MS-B86bl run on tetragonal CaK2Br4 [I4/mmm, no. 139] finished: volume = 41.1 Å³ per atom
PET-OMat-S (machine-learned potential) run on Ce4Pt3Au [Pmm2] finished: shear modulus (Hill average) = 21.31 GPa, Young's modulus (Hill average) = 58.98 GPa, Poisson's ratio (Hill average) = 0.384, longitudinal speed of sound in a polycrystal = 3.132 km/s, transverse speed of sound in a polycrystal = 1.360 km/s, elastic Debye temperature = 158.2 K
DFT (r2SCAN) run on orthorhombic W3Zr2Nb3 [Immm, no. 71] finished: calculated band gap = 0.00 eV
DFT (LDA) run on cubic AlFe2Hf [Fm-3m, no. 225] finished: density of states within about 0.2 eV of the Fermi level = 1.172 states/eV per atom, mean Fermi velocity = 2.079 10⁵ m/s
DFT (PBEsol) run on hexagonal GaPdSc [P-6m2, no. 187] finished: density of states within about 0.2 eV of the Fermi level = 0.589 states/eV per atom, mean Fermi velocity = 4.415 10⁵ m/s, shear modulus (Hill average) = 42.29 GPa, Young's modulus (Hill average) = 112.8 GPa, energy relative to the Pnma structure = 46.99 meV/atom, Poisson's ratio (Hill average) = 0.334
hybrid DFT (HSE06) run on Pb2SrCaTe4 [P2/m] finished: lattice constant a = 8.006 Å, lattice constant b = 4.622 Å, lattice constant c = 8.039 Å, density = 6.228 g/cm³, mean distance to the nearest neighbour = 3.257 Å, β of the conventional cell = 109.4 °
r2SCAN+D3(BJ) run on tetragonal Ba4AsTe2Br [I4/mmm, no. 139] (remark: doubtful: it includes the strain energy of another functional's geometry) finished: formation energy = -2.02 eV per atom
DFT (r2SCAN) run on La6TiNbBi10 [P-31m], -1% biaxial strain in the (0001) plane finished: density of states within about 0.4 eV of the Fermi level = 0.492 states/eV per atom
BEEF-vdW run on orthorhombic Ni2Cd [Pnma, no. 62] finished: density of states within about 0.4 eV of the Fermi level = 1.405 states/eV per atom, spin polarisation near the Fermi level = -16.50 %, largest spin moment on one atom = 0.135 μB
mTASK run on RbMg4Sb3 [P4/mmm], +1% uniaxial strain along [001], other dimensions held finished: calculated smallest direct gap = 2.289 eV
SCAN+rVV10 run on rhombohedral GeSi12C [R3m, no. 160] (remark: doubtful: it includes the strain energy of another functional's geometry) finished: formation energy = 0.15 eV per atom
r2SCAN-L run on Mg3Y4Ga [P4/mmm] finished: calculated band gap = 0.00 eV
BEEF-vdW run on rhombohedral AgCoSb6 [R-3, no. 148] finished: volume = 25.8 Å³ per atom
rVV10 run on triclinic C10H24Cu2N4O8 [P-1, no. 2], 4 GPa (remark: not the ground state; doubtful) finished: lowest optical phonon at the zone centre (negative if imaginary) = 78.91 cm⁻¹
DFT (PBEsol) run on B8 MgTe, +4.5% isotropic strain within the (0001) plane finished: electron effective mass = 0.28 electron masses
PET-MAD-S 1.6 (machine-learned potential) run on monoclinic Si [C2/m, no. 12], +2.4% isotropic strain within the (010) plane finished: volume = 21.8 Å³ per atom; vs measured: unstrained Si (Fd-3m): volume = 20.02 Å³/atom (298 K, diffraction)